Calculated properties

Calculations on CdI2-type vanadium(II) iodide with PBEsol+DMFT at 600 K, paramagnetic yield a largest unscreened (instantaneous) local moment along one axis within DMFT of 3.13 μB, a maximum persistent local magnetic moment along one axis in the paramagnetic state (DMFT) of 3.0 μB and a PM-phase electronic gap within DMFT of 2.2 eV. With PBEsol+DMFT at 600 K, paramagnetic, we obtain for spinel cadmium iron oxide (Fd-3m) a largest unscreened (instantaneous) local moment along one axis within DMFT of 4.75 μB, a maximum persistent local magnetic moment along one axis in the paramagnetic state (DMFT) of 4.7 μB and a PM-phase electronic gap within DMFT of 3.3 eV. When it is measured, the band gap is 2.3 eV (n-type). With PBEsol+DMFT at 600 K, paramagnetic, we obtain for monoclinic NaNi2O4 (P2_1/m) a largest unscreened (instantaneous) local moment along one axis within DMFT of 1.34 μB, a maximum persistent local magnetic moment along one axis in the paramagnetic state (DMFT) of 0.9 μB and a charge gap of the paramagnetic DMFT solution of 0.2 eV. Calculations on orthorhombic KLi2FeO3 (Cmcm) with PBEsol+DMFT at 600 K, paramagnetic yield a largest unscreened (instantaneous) local moment along one axis within DMFT of 4.67 μB, a maximum persistent local magnetic moment along one axis in the paramagnetic state (DMFT) of 4.6 μB and a PM-phase electronic gap within DMFT of 4.1 eV. Calculations on orthorhombic Ba2La2Mn4O11 (Cmmm) with PBEsol+DMFT at 600 K, paramagnetic yield a largest unscreened (instantaneous) local moment along one axis within DMFT of 3.97 μB, a maximum persistent local magnetic moment along one axis in the paramagnetic state (DMFT) of 3.9 μB and a PM-phase electronic gap within DMFT of 1.1 eV. With PBEsol+DMFT at 600 K, paramagnetic, we obtain for Co2(OH)3Br (R-3m) a largest unscreened (instantaneous) local moment along one axis within DMFT of 2.90 μB, a maximum persistent local magnetic moment along one axis in the paramagnetic state (DMFT) of 2.9 μB and a PM-phase electronic gap within DMFT of 4.2 eV. With PBEsol+DMFT at 600 K, paramagnetic, we obtain for monoclinic chromium trichloride a largest unscreened (instantaneous) local moment along one axis within DMFT of 3.21 μB, a maximum persistent local magnetic moment along one axis in the paramagnetic state (DMFT) of 3.0 μB and a PM-phase electronic gap within DMFT of 2.1 eV. Measurements on CrCl3 (C2/m) find an optical gap of 3.1 eV (monoclinic layered, optical transmission). Calculations on CsVBr3 (P63/mmc) with PBEsol+DMFT at 600 K, paramagnetic yield a largest unscreened (instantaneous) local moment along one axis within DMFT of 3.05 μB and a maximum persistent local magnetic moment along one axis in the paramagnetic state (DMFT) of 3.0 μB. With PBEsol+DMFT at 600 K, paramagnetic, we obtain for tetragonal Cs2CrBr4 (P4/mmm) a largest unscreened (instantaneous) local moment along one axis within DMFT of 4.10 μB, a maximum persistent local magnetic moment along one axis in the paramagnetic state (DMFT) of 4.0 μB and a PM-phase electronic gap within DMFT of 2.2 eV. Calculations on orthorhombic YMnO3 (Pnma) with PBEsol+DMFT at 600 K, paramagnetic yield a largest unscreened (instantaneous) local moment along one axis within DMFT of 3.97 μB, a maximum persistent local magnetic moment along one axis in the paramagnetic state (DMFT) of 3.9 μB and a PM-phase electronic gap within DMFT of 1.3 eV. When YMnO3 (hexagonal, P63cm) is measured, the optical gap is 1.28 eV (single crystal, 298 K, absorption edge). With PBEsol+DMFT at 600 K, paramagnetic, we obtain for monoclinic Li3Ni2SbO6 (C2/m) a largest unscreened (instantaneous) local moment along one axis within DMFT of 1.92 μB, a maximum persistent local magnetic moment along one axis in the paramagnetic state (DMFT) of 1.9 μB and a PM-phase electronic gap within DMFT of 4.3 eV. Calculations on HgCr2O4 (Fd-3m) with PBEsol+DMFT at 600 K, paramagnetic yield a largest unscreened (instantaneous) local moment along one axis within DMFT of 3.07 μB, a maximum persistent local magnetic moment along one axis in the paramagnetic state (DMFT) of 2.9 μB and a PM-phase electronic gap within DMFT of 1.8 eV. Calculations on monoclinic Sr2FeTaO6 (P2_1/c) with PBEsol+DMFT at 600 K, paramagnetic yield a largest unscreened (instantaneous) local moment along one axis within DMFT of 4.72 μB, a maximum persistent local magnetic moment along one axis in the paramagnetic state (DMFT) of 4.7 μB and a PM-phase electronic gap within DMFT of 2.8 eV. In experiments on Sr2FeTaO6 (alloy, Pnma), the band gap is 2.08 eV (nanostructure, diffuse reflectance). With PBEsol+DMFT at 600 K, paramagnetic, we obtain for monoclinic La2NiAlO6 (P2_1/c) a largest unscreened (instantaneous) local moment along one axis within DMFT of 1.75 μB, a maximum persistent local magnetic moment along one axis in the paramagnetic state (DMFT) of 1.6 μB and a PM-phase electronic gap within DMFT of 0.9 eV. Calculations on triclinic Li2CoW2O8 (P-1) with PBEsol+DMFT at 600 K, paramagnetic yield a largest unscreened (instantaneous) local moment along one axis within DMFT of 2.88 μB, a maximum persistent local magnetic moment along one axis in the paramagnetic state (DMFT) of 2.8 μB and a PM-phase electronic gap within DMFT of 2.5 eV. Measurements on it find an optical gap of 2.69 eV (powder, UV-visible spectroscopy). With PBEsol+DMFT at 600 K, paramagnetic, we obtain for CsFeO2 (Fd-3m) a largest unscreened (instantaneous) local moment along one axis within DMFT of 4.61 μB, a maximum persistent local magnetic moment along one axis in the paramagnetic state (DMFT) of 4.6 μB and a PM-phase electronic gap within DMFT of 3.2 eV. Calculations on La2CoPtO6 (P21/c) with PBEsol+DMFT at 600 K, paramagnetic yield a largest unscreened (instantaneous) local moment along one axis within DMFT of 2.85 μB, a maximum persistent local magnetic moment along one axis in the paramagnetic state (DMFT) of 2.8 μB and a PM-phase electronic gap within DMFT of 2.1 eV. With PBEsol+DMFT at 600 K, paramagnetic, we obtain for rhombohedral Ba2NiTeO6 (R-3m) a largest unscreened (instantaneous) local moment along one axis within DMFT of 1.91 μB, a maximum persistent local magnetic moment along one axis in the paramagnetic state (DMFT) of 1.9 μB and a PM-phase electronic gap within DMFT of 2.9 eV. Calculations on MnPO4·H2O (C2/c) with PBEsol+DMFT at 600 K, paramagnetic yield a largest unscreened (instantaneous) local moment along one axis within DMFT of 4.00 μB, a maximum persistent local magnetic moment along one axis in the paramagnetic state (DMFT) of 3.9 μB and a PM-phase electronic gap within DMFT of 2.7 eV. With PBEsol+DMFT at 600 K, paramagnetic, we obtain for rhombohedral Bi3Mn2Sb3O14 (R-3m) a largest unscreened (instantaneous) local moment along one axis within DMFT of 4.87 μB, a maximum persistent local magnetic moment along one axis in the paramagnetic state (DMFT) of 4.9 μB and a PM-phase electronic gap within DMFT of 2.6 eV. Calculations on KFeCr2O8 (C2/m) with PBEsol+DMFT at 600 K, paramagnetic yield a largest unscreened (instantaneous) local moment along one axis within DMFT of 4.61 μB, a maximum persistent local magnetic moment along one axis in the paramagnetic state (DMFT) of 4.6 μB and a PM-phase electronic gap within DMFT of 1.8 eV. Calculations on hexagonal FeInO3 (P63/mmc) with PBEsol+DMFT at 600 K, paramagnetic yield a largest unscreened (instantaneous) local moment along one axis within DMFT of 4.71 μB, a maximum persistent local magnetic moment along one axis in the paramagnetic state (DMFT) of 4.7 μB and a PM-phase electronic gap within DMFT of 2.8 eV. With PBEsol+DMFT at 600 K, paramagnetic, we obtain for SrCoGe2O6 (C2/c) a largest unscreened (instantaneous) local moment along one axis within DMFT of 2.90 μB, a maximum persistent local magnetic moment along one axis in the paramagnetic state (DMFT) of 2.9 μB and a PM-phase electronic gap within DMFT of 2.8 eV. Calculations on Mn3S4 (P-1) with PBEsol+DMFT at 600 K, paramagnetic yield a largest unscreened (instantaneous) local moment along one axis within DMFT of 4.66 μB, a maximum persistent local magnetic moment along one axis in the paramagnetic state (DMFT) of 4.6 μB and a PM-phase electronic gap within DMFT of 0.2 eV.